Calculated properties

Task: estimate the DFT-r2SCAN result for MgSc2Rh (space group P4/mmm).
Answer: mass density 4.512 g/cm^3, mean NN distance 2.885 angstrom, unit-cell parameter a 3.265 angstrom, lattice constant c 7.493 angstrom and average distance from the Rh site to its 8 nearest neighbors 2.788 angstrom

Task: estimate the DFT-PBEsol result for V2PtAuNi8 (space group P-4m2).
Answer: mass density 11.47 g/cm^3, mean NN distance 2.421 angstrom, unit-cell parameter a 4.618 angstrom, lattice constant c 6.540 angstrom and average distance from the Pt site to its 16 nearest neighbors 2.724 angstrom

Q: What does HSE06+D3 give for COSe (space group R3m)?
A: The mass density is 2.310 g/cm^3, the mean NN distance is 1.340 angstrom, the unit-cell parameter a is 6.644 angstrom, the lattice constant c is 6.034 angstrom and the mean distance between the Se site and its first-shell neighbors is 1.702 angstrom.

Task: estimate the DFT-r2SCAN result for Ag2SbGaSe4 (space group Ama2).
Answer: mass density 5.390 g/cm^3, mean NN distance 2.498 angstrom, unit-cell parameter a 8.967 angstrom, lattice parameter b 8.420 angstrom and lattice constant c 11.80 angstrom

Task: estimate the DFT-r2SCAN result for Ag9Zn (space group P4/m).
Answer: mass density 10.12 g/cm^3, mean NN distance 2.842 angstrom and average distance from the Zn site to its 12 nearest neighbors 2.862 angstrom

Q: What does DFT-r2SCAN give for Ta4Pd3Pt (space group Fmm2)?
A: The mass density is 15.89 g/cm^3, the mean NN distance is 2.793 angstrom, the unit-cell parameter a is 5.586 angstrom, the lattice parameter b is 9.259 angstrom, the lattice constant c is 10.01 angstrom and the average distance from the Ta site to its 12 nearest neighbors is 2.844 angstrom.

Task: estimate the DFT-r2SCAN result for Nb8Fe (space group I4/mmm).
Answer: mass density 8.644 g/cm^3, mean NN distance 2.754 angstrom, unit-cell parameter a 9.707 angstrom, lattice constant c 3.259 angstrom and average distance from the Fe site to its 8 nearest neighbors 2.729 angstrom

Q: What does DFT-PBEsol give for HgAsN (space group P3m1)?
A: The mass density is 9.123 g/cm^3, the mean NN distance is 2.299 angstrom, the unit-cell parameter a is 2.964 angstrom, the lattice constant c is 6.928 angstrom and the average distance from the N site to its 3 nearest neighbors is 1.967 angstrom.

When NpCo2 (Fd-3m) is measured, a = 7.043 Å (Laves phase, polycrystal).
Task: estimate the DFT-PBEsol result for NpCo2 (space group Fd-3m).
Answer: mass density 15.45 g/cm^3, mean NN distance 2.517 angstrom, unit-cell parameter a 6.732 angstrom and average distance from the Co site to its 6 nearest neighbors 2.380 angstrom

Task: estimate the DFT-r2SCAN result for InGaTe3 (space group P6_1).
Answer: mass density 5.461 g/cm^3, mean NN distance 2.658 angstrom, unit-cell parameter a 7.600 angstrom, lattice constant c 20.69 angstrom and average distance from the Te site to its 3 nearest neighbors 2.816 angstrom

Q: What does DFT-r2SCAN give for In3AlP2Sb2 (space group Cm)?
A: The mass density is 4.911 g/cm^3, the mean NN distance is 2.564 angstrom, the unit-cell parameter a is 14.39 angstrom, the lattice parameter b is 4.304 angstrom, the lattice constant c is 7.509 angstrom and the angle between the a and c axes of the conventional cell is 100.2 degrees.

Experimentally, TaS2 (P63/mmc) has a density of 6.86 g/cm³ (hexagonal) and a = 3.317, c = 12.11 Å (powder XRD).
Task: estimate the r2SCAN+D3(BJ) result for 2H-TaS2 (space group P63/mmc) (remark: doubtful: a label or description may not fit the structure that was computed).
Answer: mass density 6.935 g/cm^3 and lattice constant c 12.28 angstrom

Q: What does DFT-PBEsol give for ErCoAlGa (space group Cmc2_1)?
A: The mass density is 8.068 g/cm^3, the mean NN distance is 2.516 angstrom, the unit-cell parameter a is 3.964 angstrom, the lattice parameter b is 9.573 angstrom, the lattice constant c is 7.005 angstrom and the average distance from the Er site to its 13 nearest neighbors is 3.034 angstrom.

Task: estimate the DFT-r2SCAN result for Pd3Cu2 (space group R-3m).
Answer: mass density 10.83 g/cm^3, mean NN distance 2.613 angstrom, unit-cell parameter a 2.714 angstrom, lattice constant c 32.20 angstrom and average distance from the Pd site to its 12 nearest neighbors 2.700 angstrom

Q: What does DFT-r2SCAN give for Fe6InGe (space group P4/mmm)?
A: The mass density is 8.325 g/cm^3, the mean NN distance is 2.589 angstrom, the unit-cell parameter a is 3.767 angstrom, the lattice constant c is 7.347 angstrom and the average distance from the In site to its 12 nearest neighbors is 2.687 angstrom.

Q: What does DFT-PBEsol give for ZrAgSb (space group Pnma)?
A: The mass density is 8.641 g/cm^3, the mean NN distance is 2.794 angstrom, the unit-cell parameter a is 7.020 angstrom, the lattice parameter b is 4.042 angstrom, the lattice constant c is 8.692 angstrom and the average distance from the Ag site to its 4 nearest neighbors is 2.769 angstrom.

Task: estimate the DFT-r2SCAN result for Ti2TaNi (space group Ama2).
Answer: mass density 9.096 g/cm^3, mean NN distance 2.550 angstrom, unit-cell parameter a 4.936 angstrom, lattice parameter b 7.056 angstrom, lattice constant c 7.032 angstrom and average distance from the Ni site to its 12 nearest neighbors 2.776 angstrom

Task: estimate the DFT-r2SCAN result for Hf7W6O30 (space group P3).
Answer: mass density 7.972 g/cm^3, mean NN distance 1.936 angstrom, unit-cell parameter a 5.418 angstrom and lattice constant c 23.21 angstrom

Q: What does DFT-r2SCAN give for Cs2TiF2Cl4 (space group C2/m)?
A: The mass density is 3.165 g/cm^3, the mean NN distance is 2.376 angstrom, the unit-cell parameter a is 12.40 angstrom, the lattice parameter b is 7.115 angstrom, the lattice constant c is 7.213 angstrom and the angle between the a and c axes of the conventional cell is 125.5 degrees.

Q: What does r2SCAN+rVV10 give for Cd4S3Se (space group Pmm2)?
A: The mass density is 5.761 g/cm^3, the mean NN distance is 2.669 angstrom, the unit-cell parameter a is 3.764 angstrom, the lattice parameter b is 3.835 angstrom, the lattice constant c is 12.48 angstrom and the average distance from the Cd site to its 5 nearest neighbors is 2.704 angstrom.

Task: estimate the DFT-PBEsol result for Au2C3S3 (space group P-1).
Answer: mass density 6.309 g/cm^3, mean NN distance 1.772 angstrom, unit-cell parameter a 4.369 angstrom, lattice parameter b 8.330 angstrom and lattice constant c 8.918 angstrom

Q: What does HSE06+D3 give for C12H10P2Te2 (space group P1)?
A: The mass density is 2.151 g/cm^3, the mean NN distance is 1.298 angstrom, the unit-cell parameter a is 4.758 angstrom, the lattice parameter b is 9.014 angstrom, the lattice constant c is 9.831 angstrom and the mean distance between the P site and its first-shell neighbors is 1.542 angstrom.

Q: What does DFT-r2SCAN give for Sc2FeZn4Ge2 (space group I4/mmm)?
A: The mass density is 6.031 g/cm^3, the mean NN distance is 2.599 angstrom, the unit-cell parameter a is 3.905 angstrom, the lattice constant c is 19.95 angstrom and the average distance from the Zn site to its 11 nearest neighbors is 2.766 angstrom.

In the lab, ZnSnAs2 (I-42d) shows a density of 5.53 g/cm³ (298 K, pycnometry).
Task: estimate the DFT-r2SCAN result for ZnSnAs2 (zinc tin arsenide) (space group Amm2).
Answer: mass density 5.460 g/cm^3, mean NN distance 2.504 angstrom, unit-cell parameter a 8.340 angstrom, lattice parameter b 8.326 angstrom and lattice constant c 11.70 angstrom

Measurements on POBr3 (phase not stated) find a density of 3.342 g/cm³ (194 K).
Task: estimate the HSE06+D3 result for POBr3 (phosphorus oxybromide) (space group Pmn2_1).
Answer: mass density 2.731 g/cm^3, mean NN distance 1.883 angstrom, unit-cell parameter a 10.57 angstrom, lattice parameter b 6.026 angstrom, lattice constant c 5.475 angstrom and mean distance between the Br site and its first-shell neighbors 2.166 angstrom

Task: estimate the DFT-r2SCAN result for BaNi4O7 (space group P6_3/m).
Answer: mass density 5.546 g/cm^3, mean NN distance 1.951 angstrom, unit-cell parameter a 4.924 angstrom, lattice constant c 13.81 angstrom and mean distance between the Ni site and its first-shell neighbors 1.883 angstrom

Task: estimate the DFT-PBEsol result for Be3ZnSTe3 (space group R3m).
Answer: mass density 4.957 g/cm^3, mean NN distance 2.294 angstrom, unit-cell parameter a 7.822 angstrom, lattice constant c 9.621 angstrom and average distance from the Be site to its 4 nearest neighbors 2.370 angstrom

Task: estimate the DFT-PBEsol result for TbRu4Au (space group F-43m).
Answer: mass density 13.04 g/cm^3, mean NN distance 2.714 angstrom, unit-cell parameter a 7.288 angstrom and average distance from the Ru site to its 6 nearest neighbors 2.577 angstrom

Q: What does DFT-r2SCAN give for HfTiTl4Al6 (space group Pmm2)?
A: The mass density is 8.077 g/cm^3 and the mean NN distance is 2.768 angstrom.

Task: estimate the DFT-r2SCAN result for Cd2Bi2O7 (space group C2/m).
Answer: mass density 6.846 g/cm^3, mean NN distance 2.057 angstrom, unit-cell parameter a 7.099 angstrom, lattice parameter b 9.451 angstrom, lattice constant c 5.514 angstrom and angle between the a and c axes of the conventional cell 98.17 degrees

Q: What does DFT-r2SCAN give for Pt6InGe (space group Fmmm)?
A: The mass density is 17.80 g/cm^3, the mean NN distance is 2.794 angstrom, the unit-cell parameter a is 5.695 angstrom, the lattice parameter b is 7.756 angstrom, the lattice constant c is 11.47 angstrom and the average distance from the Pt site to its 10 nearest neighbors is 2.811 angstrom.

In experiments on ScN (cubic, Fm-3m), the density is 4.21 g/cm³ (theoretical density).
Task: estimate the DFT-r2SCAN result for ScN (scandium nitride) (space group P-6m2).
Answer: mass density 4.166 g/cm^3, mean NN distance 2.280 angstrom, unit-cell parameter a 3.101 angstrom, lattice constant c 2.823 angstrom and average distance from the Sc site to its 6 nearest neighbors 2.280 angstrom